Simulation summary

compound & space group & method & volume [Å³/atom] & experimental value \\
\hline
SrPb4Se5 & Immm & r²SCAN+rVV10 & 29 & - \\
AuVTe4 & P21/c & r²SCAN+rVV10 & 26 & - \\
K3Ag2PuBr9 & C2/m & r²SCAN+U & 33 & - \\
CaRhSb2 & P4/nmm & r2SCAN & 24 & - \\
UOs3B2 & P6/mmm & r2SCAN & 13 & volume 13.10 Å³/atom (diffraction) \\
PtTi3Se6 & R-3 & r2SCAN & 20 & - \\
Na6TiBr8 & R-3m & r²SCAN+U+rVV10 & 27 & - \\
Y4Co7Si6 & Im-3m & r2SCAN & 15 & - \\